* tetragonal In₄BiSb₃ (I4mm): HSE06 (remark: doubtful: it includes the strain energy of another functional's geometry) mixing enthalpy with respect to P4/nmm InBi and P4/nmm InSb 2.654 meV atom⁻¹
* trigonal ordered Cd₀.₅Zn₀.₅S₀.₂₅Se₀.₇₅ (P3m1), neutral Zn vacancy (next to 4 Se), 32-atom host supercell, chemical potentials taken from the elemental phases: PET-OMat-S (machine-learned potential) ΔE_f 3.0 eV
* CuAsSe2 (Pnma), neutral Cu interstitial, 32-atom cell: rVV10 largest displacement of a host atom 1.471 Å
* orthorhombic AuHS (Aem2), two-dimensional structure, 2-layer: HSE06+D3 calculated band gap E_g 3.0 eV
* tetragonal Ag₅InSn (P4/mmm), neutral In vacancy, 28-atom host supercell, chemical potentials taken from the elemental phases: LDA (remark: doubtful: it includes the strain energy of another functional's geometry) ΔE_f 1.9 eV
* InGaPAs (Pmm2), (100) surface, 10.1 Å film: HSE06 calculated band gap E_g 1.4 eV
* Zn2TiO4 (P4322), Se substituting for O (next to 1 Ti and 3 Zn), 1 in 16: LDA (remark: doubtful: it includes the strain energy of another functional's geometry) substitution energy E_sub 4.1 eV
* trigonal CsK₂At₃(10-10) surface (P-3m1), d_slab = 18.1 Å: HSE06 average nearest-neighbor distance 3.586 Å, height difference between the highest and lowest nuclei in the film 16.83 Å, min. internuclear distance 3.369 Å
* orthorhombic Sr₅In₃ (Fmmm), Zr dopant on a Sr site (8-fold site), 1/20 substitution: r2SCAN+SOC average DOS within approximately ±0.4 eV of the Fermi level 0.938 states/eV per atom
* orthorhombic Fe₂CoNi₅ (Pbam), neutral Ni vacancy (site 2 of 3), 32 atoms/cell: PBEsol average DOS within approximately ±0.4 eV of the Fermi level 0.839 states/eV per atom, spin polarisation in the vicinity of the Fermi level -49.29 %, net magnetic moment of the simulation cell (spin only) 40.35 Bohr magnetons, highest spin magnetic moment among all atomic sites 2.866 Bohr magnetons
* rhombohedral Na₄HgP₂ (R-3m): MACE-MPA-0 (machine-learned potential) mean atomic volume 26 Å3/atom [measured: volume = 26.32 Å³/atom (diffraction)]
* tetragonal Y₂IrPdC (P4/mmm), neutral Pd vacancy, 40-atom host supercell, chemical potentials taken from the elemental phases: PBEsol ΔE_f 1.5 eV
* tetragonal CrPt₂Au (P4/mmm), Zn dopant on a Pt site, 1/16 substitution: BEEF-vdW (remark: doubtful: it includes the strain energy of another functional's geometry) substitution energy E_sub -0.4 eV
* orthorhombic ScCuGa₂(0 0 1) surface (Cmcm), d_slab = 9.5 Å: PBEsol surface energy 1.7 J/m²
* monoclinic Ga₃AlBAs₅ (Cm), Si dopant on a Ga site (site 2 of 3), 1/15 substitution: HSE06+SOC (remark: doubtful: the cells may be in different spin or electronic states, so their differences needn't come from the stated change) calculated largest energy gap near the Fermi level 0.929 eV
* orthorhombic TaW₃Mo₄Ru₄Pt₄ (Immm): HISS mean atomic volume 15 Å3/atom
* BaSrTiSe4 (P21/m), Nb substituting for Ti, 1 in 4: HSE06 substitution energy E_sub 1.9 eV
* NiPtSi2 (Pmn21): PBEsol E_form -0.6 eV/atom
* LiCrGe2O6 (C2/c), (001) surface, 10.2 Å film: HSE12 ionization potential (IP) 7.5 eV
* Ca5LaN4 (C2/m): PET-OMat-S (machine-learned potential) (remark: without LO-TO splitting) top zone-centre optical mode 448 cm⁻¹
* cubic RbKMnF₆(1 1 0) surface (F-43m), d_slab = 8.8 Å: r²SCAN magnetization M 0.3 μB/atom
* wurtsalt ZnZrN₂(11-20) surface (P3m1), d_slab = 4.9 Å: HSE06 electron affinity 1.9 eV
* tetragonal RbMnCl₂Br (I4/mcm): optB88-vdW highest spin magnetic moment among all atomic sites 4.417 Bohr magnetons
* trigonal Mo₃RuFe₈ (P3m1), neutral Fe vacancy (site 4 of 4), 36 atoms/cell: PBEsol mean outward NN displacement Δr around the defect -0.109 Å, largest displacement of a host atom 0.172 Å
* monoclinic ordered YAl₀.₅Ga₀.₅O₃ (P2₁/c): SCAN calculated band gap E_g 5.8 eV
* BaSr3S4 (P4/mmm): r²SCAN (remark: doubtful) electron band mass 0.44 m₀
* triclinic Pd₇Cu₄In (P-1), neutral Pd antisite on the Cu site (next to 3 Cu and 9 Pd), 24-atom host supercell, chemical potentials taken from the elemental phases: MACE-MPA-0 (machine-learned potential) ΔE_f 0.1 eV
* cubic Rh (Fm-3m), Zr substitutional, 1/27 substitution: rev-vdW-DF2 (remark: doubtful: it includes the strain energy of another functional's geometry) substitution energy E_sub -2.3 eV
* orthorhombic ordered Ga₀.₅Al₀.₅As₀.₇₅Sb₀.₂₅ (Cmm2): PBEsol mean atomic volume 24 Å3/atom
* orthorhombic NiSbAs (Pmn2₁), neutral Ni antisite on the As site, 24 atoms/cell: r²SCAN mean outward NN displacement Δr around the defect -0.028 Å, largest displacement of a host atom 0.417 Å
* rhombohedral As₈Se₃ (R-3m), Br dopant on a Se site (6-fold site), 1/12 substitution: mBEEF average DOS within approximately ±0.4 eV of the Fermi level 0.190 states/eV per atom
* trigonal Hf₃S₂SeTe₃ (P31m), two-dimensional structure, 2-layer: HSE06+D3(BJ) calculated band gap E_g 0.4 eV